Crystal, Symmetry, lab value, Method, Result
HfN8Sc4Zr3, #166, -, r²SCAN, magnitude of the Zr quadrupole coupling constant 1.87 MHz; highest Zr NQR frequency 0.498 MHz
SrZnSi, C2/m, -, r²SCAN, magnitude of the Zn quadrupole coupling constant 6.42 MHz; highest Zn NQR frequency 1.80 MHz; electric field gradient V_zz at Si 2.11 ×10²¹ V/m²; Si quadrupolar asymmetry parameter η_Q 0.31
AlCHf2, #166, -, r²SCAN, magnitude of the Al quadrupole coupling constant 19.5 MHz; highest Al NQR frequency 5.84 MHz; electric field gradient V_zz at C 0.15 ×10²¹ V/m²; C quadrupolar asymmetry parameter η_Q 0.00
H4NO3V, #57, -, r²SCAN+rVV10, magnitude of the V quadrupole coupling constant 3.58 MHz; highest V NQR frequency 0.728 MHz
Br6KReTl, #163, -, r²SCAN+rVV10, magnitude of the Br quadrupole coupling constant 253 MHz; highest Br NQR frequency 127 MHz
Ca2LaGa4, Immm, -, r²SCAN, magnitude of the La quadrupole coupling constant 19.2 MHz; highest La NQR frequency 4.09 MHz
Cs2ThU3O12, R-3m, -, r²SCAN, magnitude of the Th quadrupole coupling constant 919 MHz; highest Th NQR frequency 276 MHz; electric field gradient V_zz at U -11.9 ×10²¹ V/m²; U quadrupolar asymmetry parameter η_Q 0.52
Al(SO4)(OH), C2/c, -, r²SCAN, magnitude of the H quadrupole coupling constant 0.286 MHz; highest H NQR frequency 0.223 MHz; electric field gradient V_zz at S 1.35 ×10²¹ V/m²; S quadrupolar asymmetry parameter η_Q 0.99; magnitude of the S quadrupole coupling constant 2.27 MHz; highest S NQR frequency 1.31 MHz
NiSSc2, #63, -, r²SCAN, magnitude of the S quadrupole coupling constant 1.36 MHz; highest S NQR frequency 0.739 MHz
CuAlBrCl3, P1, -, r²SCAN+rVV10, magnitude of the Al quadrupole coupling constant 0.950 MHz; highest Al NQR frequency 0.280 MHz; electric field gradient V_zz at Br 24.8 ×10²¹ V/m²; Br quadrupolar asymmetry parameter η_Q 0.88; magnitude of the Br quadrupole coupling constant 185 MHz; highest Br NQR frequency 104 MHz
C5H3BrOS, #14, -, r²SCAN+rVV10, magnitude of the S quadrupole coupling constant 26.4 MHz; highest S NQR frequency 13.7 MHz; electric field gradient V_zz at Br 77.3 ×10²¹ V/m²; Br quadrupolar asymmetry parameter η_Q 0.05; magnitude of the Br quadrupole coupling constant 577 MHz; highest Br NQR frequency 289 MHz
MgZr, #164, -, r²SCAN, magnitude of the Zr quadrupole coupling constant 19.7 MHz; highest Zr NQR frequency 5.92 MHz
Nb2NiS5, #63, -, r²SCAN+rVV10, magnitude of the Nb quadrupole coupling constant 21.2 MHz; highest Nb NQR frequency 3.26 MHz
CaCuGe2, Cmcm, -, r²SCAN, magnitude of the Cu quadrupole coupling constant 12.1 MHz; highest Cu NQR frequency 6.19 MHz
LaMn4Sb12, Im-3, -, r²SCAN, magnitude of the Mn quadrupole coupling constant 2.13 MHz; highest Mn NQR frequency 0.598 MHz; electric field gradient V_zz at Sb -17.5 ×10²¹ V/m²; Sb quadrupolar asymmetry parameter η_Q 0.50; magnitude of the Sb quadrupole coupling constant 230 MHz; highest Sb NQR frequency 66.0 MHz
LaNiCN, P4/nmm, -, r²SCAN, magnitude of the N quadrupole coupling constant 1.01 MHz; highest N NQR frequency 0.756 MHz
CsCuP2Rb4, #194, -, r²SCAN+rVV10, magnitude of the Cu quadrupole coupling constant 58.5 MHz; highest Cu NQR frequency 29.2 MHz; electric field gradient V_zz at P -0.23 ×10²¹ V/m²; P quadrupolar asymmetry parameter η_Q 0.00
Cl6KNaRe, #163, -, r²SCAN+rVV10, magnitude of the Na quadrupole coupling constant 0.971 MHz; highest Na NQR frequency 0.485 MHz; electric field gradient V_zz at Re -0.67 ×10²¹ V/m²; Re quadrupolar asymmetry parameter η_Q 0.01; magnitude of the Re quadrupole coupling constant 31.3 MHz; highest Re NQR frequency 9.40 MHz
tetragonal NaNbO3, P4/mbm, "NaNbO3 (Pmc21): quadrupole coupling = 20.3 MHz (for Nb, for ⁹³Nb, by nuclear magnetic resonance)", r²SCAN, magnitude of the Nb quadrupole coupling constant 2.74 MHz; highest Nb NQR frequency 0.457 MHz
Ni4ScZn8, #139, -, r²SCAN, magnitude of the Ni quadrupole coupling constant 10.2 MHz; highest Ni NQR frequency 5.11 MHz
AlNiPdZr, #164, -, r²SCAN, magnitude of the Ni quadrupole coupling constant 4.30 MHz; highest Ni NQR frequency 2.15 MHz; electric field gradient V_zz at Pd -6.97 ×10²¹ V/m²; Pd quadrupolar asymmetry parameter η_Q 0.00; magnitude of the Pd quadrupole coupling constant 111 MHz; highest Pd NQR frequency 33.3 MHz
H2La2SeTe, #164, -, r²SCAN, magnitude of the H quadrupole coupling constant 0.024 MHz; highest H NQR frequency 0.018 MHz; electric field gradient V_zz at Te 7.62 ×10²¹ V/m²; Te quadrupolar asymmetry parameter η_Q 0.00; electric field gradient V_zz at Se 2.37 ×10²¹ V/m²; Se quadrupolar asymmetry parameter η_Q 0.00
LaMoO6Sr2, #12, -, r²SCAN+U, magnitude of the La quadrupole coupling constant 59.4 MHz; highest La NQR frequency 12.1 MHz; electric field gradient V_zz at Mo 6.89 ×10²¹ V/m²; Mo quadrupolar asymmetry parameter η_Q 0.17; magnitude of the Mo quadrupole coupling constant 3.66 MHz; highest Mo NQR frequency 1.09 MHz
F8InTi2, #71, -, r²SCAN+U, magnitude of the Ti quadrupole coupling constant 2.49 MHz; highest Ti NQR frequency 0.532 MHz
BrCrLaO4, #12, -, r²SCAN, magnitude of the Cr quadrupole coupling constant 11.8 MHz; highest Cr NQR frequency 6.00 MHz; electric field gradient V_zz at Br 7.26 ×10²¹ V/m²; Br quadrupolar asymmetry parameter η_Q 0.17; magnitude of the Br quadrupole coupling constant 54.2 MHz; highest Br NQR frequency 27.2 MHz
Br6HoNaSr, #163, -, r²SCAN+rVV10, magnitude of the Sr quadrupole coupling constant 14.7 MHz; highest Sr NQR frequency 2.45 MHz; electric field gradient V_zz at Br -9.99 ×10²¹ V/m²; Br quadrupolar asymmetry parameter η_Q 0.75; magnitude of the Br quadrupole coupling constant 74.6 MHz; highest Br NQR frequency 40.7 MHz
InPd2Ti2, #136, -, r²SCAN, magnitude of the In quadrupole coupling constant 197 MHz; highest In NQR frequency 32.8 MHz
PdZnZr, #71, -, r²SCAN, magnitude of the Pd quadrupole coupling constant 151 MHz; highest Pd NQR frequency 44.9 MHz; electric field gradient V_zz at Zn 5.57 ×10²¹ V/m²; Zn quadrupolar asymmetry parameter η_Q 0.26; magnitude of the Zn quadrupole coupling constant 16.4 MHz; highest Zn NQR frequency 4.87 MHz
Ir2La6PdRu, #146, -, r²SCAN, magnitude of the Pd quadrupole coupling constant 111 MHz; highest Pd NQR frequency 33.4 MHz
Br4GeMn, #12, -, r²SCAN+U+rVV10, magnitude of the Ge quadrupole coupling constant 3.98 MHz; highest Ge NQR frequency 0.659 MHz
LaZrF7, P21, -, r²SCAN, magnitude of the Zr quadrupole coupling constant 6.23 MHz; highest Zr NQR frequency 1.71 MHz
CoO4V, #12, -, r²SCAN+U, magnitude of the V quadrupole coupling constant 3.67 MHz; highest V NQR frequency 0.785 MHz